KYCu2O4 (Amm2)
functional: DFT-PBE
remark: doubtful: it includes the strain energy of another functional's geometry
formation energy from the elements: -1.46 eV atom⁻¹

Ge5Si (I-4m2)
functional: DFT-PBE
formation energy from the elements: 0.01 eV atom⁻¹

yttrium gallium nitride (YGaN2) (P-4m2)
functional: PET-MAD-S 1.6 (machine-learned potential)
formation energy from the elements: -1.01 eV atom⁻¹

Mn-Fe-Pd-Ni compound MnFe2PdNi12 (R-3m)
functional: PET-OMat-S (machine-learned potential)
formation energy from the elements: -0.06 eV atom⁻¹

thallium potassium lead iodide (TlKPb2I6) (P4/mmm)
functional: PET-MAD-S 1.6 (machine-learned potential)
formation energy from the elements: -0.98 eV atom⁻¹

Sn5Ge3O8 (Cm)
functional: DFT (r2SCAN)
remark: doubtful: it includes the strain energy of another functional's geometry
formation energy from the elements: -1.23 eV atom⁻¹

Ru-Ni-Zn-Sn compound RuNiZnSn (P4mm)
functional: rSCAN
remark: doubtful: it includes the strain energy of another functional's geometry
formation energy from the elements: -0.07 eV atom⁻¹

Al4N3P (P3m1)
functional: DFT-PBEsol
remark: doubtful: it includes the strain energy of another functional's geometry
formation energy from the elements: -0.70 eV atom⁻¹

SrAl2ZrO6 (Imm2)
functional: DFT-PBE
formation energy from the elements: -3.00 eV atom⁻¹

Pt-Ni-Cu-Al compound PtNiCu2Al4 (Pmmm)
functional: DFT (r2SCAN)
remark: doubtful: it includes the strain energy of another functional's geometry
formation energy from the elements: -0.55 eV atom⁻¹

sinoite (Si2N2O)
functional: vdW-DF
formation energy from the elements: -1.64 eV atom⁻¹
lab value: formation enthalpy -888 kJ/mol (powder, 298.15 K, Knudsen-cell mass spectrometry)

tantalum niobium carbide (Ta2Nb5C7) (C2/m), C2/m-type order, 48% pairs of dissimilar atoms
functional: DFT-PBEsol
formation energy from the elements: -0.65 eV atom⁻¹

PdNi3Ge2Si2 (Pm)
functional: PBE+rVV10L
formation energy from the elements: -0.41 eV atom⁻¹

gallium lutetium oxide (GaLuO3) (P6_3/mmc)
functional: DFT-PBEsol
formation energy from the elements: -2.37 eV atom⁻¹

SnGe5Si2 (Cm)
functional: PET-OMat-S (machine-learned potential)
formation energy from the elements: 0.04 eV atom⁻¹

lead hafnium oxide (PbHfO3) (P4mm)
functional: DFT (r2SCAN)
remark: doubtful: it includes the strain energy of another functional's geometry
formation energy from the elements: -2.74 eV atom⁻¹